Simulation summary

r2SCAN+rVV10 run on CdHfN2 (space group I-42d) finished: atomic volume = 15 Å³/atom
TASK run on TiSn3O5 (space group R3) finished: theoretical E_g^dir − E_g (TASK) = 0.31 eV
DFT-r2SCAN run on Sn3As2 (space group R-3m) finished: bulk resistivity at room temperature = 27 μΩ-cm
r2SCAN+DMFT at 600 K, paramagnetic, with an assumed rate for phonons run on V4O5 (space group I4/m), double counting: following, bands: r2scan, kelvin: 600 finished: DMFT-calculated specific electrical resistance at 600 K = 320 μΩ-cm, DMFT Seebeck coefficient at 600 K = 44 μV K⁻¹
strained cells' stresses (r2SCAN+rVV10) run on Ge2TeSe (space group R3m), temperature: 900, bands: hse06, carriers: electrons, doping: 19 finished: longitudinal modulus C_L as entered in AMSET = 74 GPa
DFT-r2SCAN run on Ba2Sc2O5 (space group Pbam) finished: clamped-ion permittivity ε_∞ computed with the r2SCAN functional = 4.10
DFT-r2SCAN run on Sm6MoO12 (space group R-3) finished: shear modulus G = 65 GPa, Young's modulus = 171 GPa
r2SCAN+rVV10 run on fluorite-type copper dialuminide finished: bulk elastic modulus = 110 GPa; vs measured: CuAl2 (I4/mcm): bulk modulus 113.4 GPa (4.2 K, ultrasonic pulse-echo)
rev-vdW-DF2 run on Pt2GaSe2 (space group P6_3/mmc) finished: calculated density = 10.79 g/cm3, signed distance to the hull of all other phases (positive above) = 118 meV atom⁻¹, D(E_F) = 0.47 per eV per atom
DFT-HSE06 run on Cu2AgSnP7 (space group P2_1) finished: theoretical minimum vertical gap between the valence and conduction bands = 1.21 eV, calculated density = 4.63 g/cm3, signed distance to the hull of all other phases (positive above) = 19 meV atom⁻¹
perturbation theory (r2SCAN) run on ZrAuGa (space group F-43m), temperature: 900, bands: hse06, carriers: holes, doping: 19 finished: ion-clamped dielectric constant passed to AMSET = 19.7
a photodiode's simulation (drift-diffusion, with HSE06's gap and AMSET on r2SCAN's bands) run on rhombohedral Al4C3 (space group R-3m), wavelength: 250, thickness: 2000, diameter: 50, bias: 3, gap: HSE06, bands: semilocal finished: PD bandwidth = 11.48 GHz, QE at 250 nm = 100 %, efficiency-bandwidth product = 11.48 GHz, saturation current density J_sat = 772.1 A/cm²
r2SCAN+U run on MnTi2GeO6 (space group R3) finished: atomic volume = 12 Å³/atom
DFT-PBEsol run on Y9HgTaW5O32 (space group P2) finished: theoretical electronic band gap = 1.8 eV
Boltzmann equation in r2SCAN+rVV10 run on Tl2In10SnGe2Te19 (space group C2), temperature: 300 finished: r2SCAN+vdW average phonon linewidth-to-frequency ratio at 300 K = 11.4 %
r2SCAN+U run on Ca2FeOsO6 (space group R32) finished: calculated density = 6.09 g/cm3, signed distance to the hull of all other phases (positive above) = 36 meV atom⁻¹
DFT-r2SCAN run on LuSc3Se4 (space group Pm-3m) finished: calculated density = 6.22 g/cm3, signed distance to the hull of all other phases (positive above) = 37 meV atom⁻¹, energy of cohesion = 5.11 eV/atom, D(E_F) = 0.58 per eV per atom
DFT-HSE06 run on BaAg2GeS4 (space group I-42m) finished: theoretical minimum vertical gap between the valence and conduction bands = 2.23 eV, calculated density = 4.81 g/cm3, signed distance to the hull of all other phases (positive above) = -44 meV atom⁻¹; vs measured: density 4.898 g/cm³ (tetragonal, calculated from X-ray cell)
DFT-r2SCAN run on Sr4NiIn (space group P-1) finished: shear modulus G = 11 GPa, Young's modulus = 28 GPa
r2SCAN+rVV10 run on Bi3SiS6 (space group Cmc2_1) finished: E_p,mid/E_p,max of the three principal plasma energies = 0.97, solar absorptance of a flat surface = 68 %, visible light transmittance of a film 10 nm thick = 58 %, LSPR quality factor −ε′/ε″ (λ = 633 nm) = 0.00, power reflection coefficient at 633 nm = 27 %, absolute reflectance anisotropy between polarizations at 633 nm = 3 points
DFT-r2SCAN run on Zn2TeS (space group Cm) finished: theoretical minimum vertical gap between the valence and conduction bands = 1.62 eV
DFT-r2SCAN run on Li2ZrS3 (space group C2/m) finished: bulk elastic modulus = 51 GPa
r2SCAN+rVV10 run on silicon phosphide (space group R3m), (11-20) facet finished: specific surface energy = 1.6 J m-2
r2SCAN+rVV10 run on Li2Nb2Rh2TlIn (space group P-4m2) finished: calculated density = 9.56 g/cm3, signed distance to the hull of all other phases (positive above) = 58 meV atom⁻¹, energy of cohesion = 4.51 eV/atom